DFT results

formula & space group & case & method & electron affinity [eV] & measured \\
\hline
SnGeO4 & Cmmm & (100) surface, 9.7 Å film & HSE06@PBE & 6.98 & - \\
Cd2HgS2Te & P3m1 & (11-20) surface, 8.6 Å film & SCAN & 4.37 & - \\
GaTe & - & two-dimensional crystal & PBE+D3(BJ) & 3.88 & - \\
MgHgTe2 & R3m & (11-20) surface, 6.9 Å film & HSE06@PBE & 3.70 & - \\
h-MgO & P63/mmc & (11-20) surface, 5.2 Å film & DFT-PBE & 2.31 & MgO (Fm-3m): electron affinity = 1 eV \\
InSe(001) surface & No. 58 & 4.1 Å thick film & HSE06@PBE & 3.90 & InSe (layered, R3m): electron affinity = 4.45 eV (few layers) \\
BiSbSe2Te & C2/m & sheet, 1 layer & PBEsol+D3 & 4.57 & - \\
CdO & F-43m & (110) surface, 10.6 Å film & DFT-r2SCAN & 5.23 & - \\
KCaCO3F(11-20) surface & No. 187 & 10.3 Å thick film & WC & 1.06 & - \\
2H-SnS2 & No. 164 & two-dimensional crystal, 3L & B3LYP & 4.76 & SnS2 (P-3m1): electron affinity = 4.16 eV (single crystal, 300 K, slight surface contamination, possible band bending, XPS and IPES) \\
InAlPAs(11-20) surface & No. 160 & 12.4 Å thick film & DFT-PBE & 4.03 & - \\
ilmenite NaBiO3(11-20) surface & - & 11.2 Å thick film & DFT-HSE06 & 5.78 & - \\